First-principles data

Task: estimate the DFT (PBEsol) result for HgTe (space group F-43m) (temperature: 300) (remark: without scattering by electrons).
Answer: lattice thermal conductivity along the most conductive direction at 300 K from the Boltzmann transport equation with PBEsol 1.89 W/m-K, average κL at 300 K without isotope scattering (PBEsol, phonon BTE) 1.90 W/m-K, PBEsol lattice thermal conductivity κa at T = 300 K from the Peierls–Boltzmann equation 1.89 W/m-K, lattice thermal conductivity along the b axis at 300 K from the Boltzmann transport equation with PBEsol 1.89 W/m-K and c-axis lattice thermal conductivity at 300 K (BTE, PBEsol) 1.89 W/m-K
When it is measured, the thermal conductivity is 2 W/(m K) (sphalerite, 300 K) and the thermal conductivity is 2.5 W/(m K) (300 K).